Crystal  Space group  Case  Method  Average volume per atom [Å³/atom]  measured
2H-tungsten diselenide  -  -0.5% uniaxial strain along [11-20]  GFN1-xTB (tight binding)  19  unstrained WSe2 (P63/mmc): volume = 20.15 Å³/atom (diffraction)
La3Y3Li3Mg2Al  Imm2  -  PBEsol  27  -
Ta-Mo-Ni-Pt compound TaMoNiPt  Pmmm  -  r²SCAN  15  -
WSi2C3  Imm2  -0.75% uniaxial strain along [001]  BEEF-vdW  11  -